DFT (r2SCAN) predicts that Cd2Cu3Ni3 (No. 47) has a volume of 12.9 Å³ per atom.
DFT (LDA) predicts that GaIn2STe2 (No. 99) (external pressure of 3 GPa) has a volume of 24.8 Å³ per atom.
SevenNet-0 (machine-learned potential) gives O5SbSrV (No. 2) a volume of 16.4 Å³ per atom.
hybrid DFT (HSE06) predicts that MoO6Sc2 (No. 121) has a volume of 12.1 Å³ per atom.
hybrid DFT (HSE06) gives Pb3S6SnZn2 (No. 156) (remark: doubtful: it relaxed to a cell whose proportions differ from the given one's by over 8%) a volume of 25.3 Å³ per atom.
vdW-DF2 gives Ge2Ir2Nb (No. 139) a volume of 17.9 Å³ per atom.
DFT-PBEsol predicts that HfIn4Sc (No. 216) has a volume of 22.0 Å³ per atom.
r²SCAN+SOC predicts that Cu9In2Ge (P4/mmm) (+1% biaxial strain in the (110) plane) has a volume of 13.5 Å³ per atom.
DFT (r2SCAN) gives BaIrO6Sn (No. 149) a volume of 15.9 Å³ per atom.
DFT-PBEsol gives rhombohedral KNbO3 (R3m) a volume of 12.8 Å³ per atom. Experimentally, KNbO3 (P4mm) has a volume of 12.98 Å³/atom (diffraction).
DFT-PBEsol predicts that Br3CsPb (No. 63) has a volume of 37.1 Å³ per atom. As measured, Br3CsPb (Pnma) has a volume of 39.66 Å³/atom (293 K, diffraction).
DFT (r2SCAN) predicts that C5MoSi3W (No. 160) ((0001)-plane biaxial strain: -3%) has a volume of 10.9 Å³ per atom.
DFT (r2SCAN) predicts that Zn2CoSn (P63/mmc) has a volume of 15.6 Å³ per atom.
DFT-PBEsol gives W (Im-3m) a volume of 15.7 Å³ per atom. Measurements on W (Im-3m) find a volume of 15.85 Å³/atom (diffraction).
DFT (r2SCAN) predicts that ordered Ge0.75Si0.25 (No. 51) has a volume of 22.1 Å³ per atom.
DFT-PBE gives YMn6Sn4Ge2 (P6/mmm) a volume of 16.6 Å³ per atom.
PET-OMAD-S (machine-learned potential) predicts that NbO8VY2 (No. 119) ((110)-plane biaxial strain: +0.5%) has a volume of 13.8 Å³ per atom.
MACE-MPA-0 (machine-learned potential) predicts that IrNi3Ru4 (No. 10) has a volume of 13.0 Å³ per atom.
DFT (r2SCAN) predicts that Ag4Y3SbO4S4 (I4mm) has a volume of 17.0 Å³ per atom.
DFT-PBEsol gives CoAgInBi (Pmn21) (-1.5% uniaxial strain along [100]) a volume of 19.8 Å³ per atom.
rVV10 gives InSe (No. 12) (under uniaxial strain of +1% in the [100] direction) (remark: doubtful: it relaxed to a cell whose proportions differ from the given one's by over 8%) a volume of 27.9 Å³ per atom.
SevenNet-l3i5 (machine-learned potential) gives Ce2O2S (No. 164) ((0001)-plane biaxial strain: +3%) a volume of 19.1 Å³ per atom.
rVV10 predicts that C4H10 (P21/c) (-1.2% biaxial strain in the (001) plane) (remark: doubtful: two programs disagree under rVV10) has a volume of 7.1 Å³ per atom.
rev-vdW-DF2 gives CF4 phase II (external pressure of 1.5 GPa) a volume of 11.2 Å³ per atom. When CF4 (C2/c) at ambient pressure is measured, the volume is 13.28 Å³/atom (diffraction).